Simulation summary

According to r2SCAN-L, ordered LiBr0.5I0.5 in I-42d (remark: doubtful: it includes the strain energy of another functional's geometry) has a formation enthalpy of -1.60 eV per atom.
According to SCAN+rVV10, the (11-20) face of Co2NiCu3 in P3m1 (7.4 Å thick) has a work function of 4.48 eV.
When Mg0.25Zn0.75O (alloy, P63mc) is measured, the band gap is 3.83 eV (film, optical absorption). According to MN12-SX, a S-for-O substitution (S_O) (site 3 of 4) in ordered Mg0.25Zn0.75O in Pmc21 (1 of 16 replaced) has a calculated max. energy gap near E_F of 2.333 eV and a calculated energy gap between occupied and unoccupied states of 2.333 eV.
At the r2SCAN meta-GGA level, Mg3Ga in Pmmn (remark: doubtful) shows a density of electronic states g(E) within roughly 0.4 eV on either side of the Fermi level of 0.362 states/eV per atom.
According to r2SCAN meta-GGA, Ti2Co2Cu2GaIn in P-4m2 has an a of 4.207 Å, a c of 6.085 Å, a ρ_calc of 8.097 g/cc, an average nearest-neighbor distance of 2.566 Å and an average distance between In and its 8 nearest neighbours of 2.660 Å.
According to r2SCAN meta-GGA, a Ge-for-As substitution (Ge_As) in K2NaInAs2 in C2/c (1 of 8 replaced) has an energy of substitution of 1.75 eV.
According to HSE06 hybrid DFT, HgZnSSe in P2221 has a calculated smallest direct gap of 1.136 eV.
At the DFT (PBEsol) level, the (11-20) face of CoCu3 in P-6m2 (3.7 Å thick) shows a spin polarisation in the vicinity of the Fermi level of -52.72 % and a maximum spin magnetic moment on a single atom of 1.897 Bohr magnetons.
According to HSE06 hybrid DFT, Na3TaS4 in I-42m has an a of 6.197 Å, a c of 11.85 Å, a ρ_calc of 2.760 g/cc, an average nearest-neighbor distance of 2.468 Å and a shortest interatomic contact of 2.275 Å.
According to DFT-LDA, a Sb-for-Si substitution (Sb_Si) in Fe-langasite Sr3Fe3Si2NbO14 (1 of 6 replaced) (remark: not the ground state; doubtful: it includes the strain energy of another functional's geometry) has an energy of substitution of 6.46 eV.
At the r2SCAN+rVV10 level, a neutral Mo-site vacancy (V_Mo) in Cu2MoSe4 in I-42m (35-atom simulation cell) shows an average outward breathing displacement of the defect's nearest neighbours of -0.481 Å and a maximum change in position of a host atom of 0.733 Å.
At the PET-OMAD-S (machine-learned potential) level, a neutral Hf-site vacancy (V_Hf) (next to 5 Hf, 1 Nb and 8 Zn) in Hf4NbZn5 in P4/mmm (40-atom supercell, referenced to the pure elements) shows a formation enthalpy of 1.85 eV.
At the HSE06 hybrid DFT level, a neutral Sb vacancy (4-fold site) in La2Pd4AuSb3 in P-4m2 (30-atom cell) shows a density of electronic states g(E) within roughly 0.4 eV on either side of the Fermi level of 0.414 states/eV per atom.
According to r2SCAN+D3(BJ), a neutral Ta-on-Mo antisite defect (Ta_Mo) in TaMoS4 in P-6m2 (24-atom simulation cell) has a density of electronic states g(E) within roughly 0.4 eV on either side of the Fermi level of 0.447 states/eV per atom.
According to r2SCAN meta-GGA, a neutral Co vacancy in Co8NiB2Si4 in I-42m (30-atom cell, from the pure elements) has a formation enthalpy of 1.07 eV.
According to HSE06 hybrid DFT, Sc8InS4 in I4/m has a density of electronic states g(E) within roughly 0.4 eV on either side of the Fermi level of 0.423 states/eV per atom.
According to r2SCAN meta-GGA, Co substituting for Cu (next to 8 Al and 2 Ru) in RuIrCu2Al8 in P422 (1 in 8) has an energy of substitution of -0.40 eV.
At the GFN1-xTB (tight binding) level, Bi substituting for Sn in SnGe9 in I-4m2 (1 in 5) shows a density of electronic states g(E) within roughly 0.4 eV on either side of the Fermi level of 0.156 states/eV per atom.
At the HSE06 hybrid DFT level, a neutral Y-on-Cu antisite defect (Y_Cu) in YCu4Zn2 in I4/mmm (28-atom supercell, referenced to the pure elements) (remark: doubtful: it includes the strain energy of another functional's geometry) shows a formation enthalpy of 1.97 eV.
At the r2SCAN meta-GGA level, the (100) face of ordered In0.5Ga0.5As in P-4m2 (18.7 Å thick) shows an EA of 4.22 eV.
At the rev-vdW-DF2 level, Nb substituting for Zr in ZrNiCuSi2 in I-4m2 (1 in 5) shows a density of electronic states g(E) within roughly 0.4 eV on either side of the Fermi level of 0.295 states/eV per atom.
At the HSE06 hybrid DFT level, a neutral C interstitial in Hf2Pd9Bi in P4/mmm (24-atom cell, from the pure elements) (remark: doubtful: it includes the strain energy of another functional's geometry) shows a formation enthalpy of 3.03 eV.
According to HSE06 hybrid DFT, a neutral Ti-on-Rh antisite in TiRhCo2 in P4/mmm (32-atom cell, from the pure elements) (remark: doubtful: it includes the strain energy of another functional's geometry) has a formation enthalpy of 0.42 eV.
According to PBEsol+D3(BJ), a neutral interstitial Li atom (Li_i) in ordered Ga0.875Al0.125P in Cm (32-atom supercell, referenced to the pure elements) (remark: doubtful: it includes the strain energy of another functional's geometry) has a formation enthalpy of 0.17 eV.
At the DFT (PBEsol) level, a Pd-for-Pt substitution (Pd_Pt) (site 1 of 3) in Yb3Pt4 in R-3 (1 of 16 replaced) shows a density of electronic states g(E) within roughly 0.4 eV on either side of the Fermi level of 6.574 states/eV per atom.
At the r2SCAN meta-GGA level, K7RbPd4S4Se4 in P1 shows a formation enthalpy of -1.07 eV per atom.
At the HSE06 hybrid DFT level, BiGaO3 in P21/c shows a shortest interatomic contact of 1.875 Å.
At the r2SCAN+D3(BJ) level, the (100) face of ZrIn2Al in I4/mmm (8.2 Å thick) shows a work function of 4.23 eV.
At the PBEsol+U+SOC level, the (0001) surface of PuCl3 in P63/m (8.3 Å film) (remark: doubtful: it includes the strain energy of another functional's geometry) shows a γ_surf of 0.28 J/m^2.
At the DFT (PBEsol) level, the (10-10) surface of Y2PdAs2 in P63mc (3.7 Å film) shows a calculated VBM–CBM gap of 0.00 eV.
At the r2SCAN meta-GGA level, a Ta-for-Nb substitution (Ta_Nb) in high-temperature tetragonal NbPO5 (1 of 4 replaced) shows an a of 6.433 Å, a c of 4.067 Å, a doped-site bond distance d_avg, averaged over the 5 nearest neighbours of 1.944 Å and a relative change in volume per atom of -0.416 %.
At the optB88-vdW level, a neutral Te-site vacancy (V_Te) (next to 1 Ag and 3 Ga) in AgGaTe2 in R3m (28-atom simulation cell) shows a density of electronic states g(E) within roughly 0.4 eV on either side of the Fermi level of 0.462 states/eV per atom.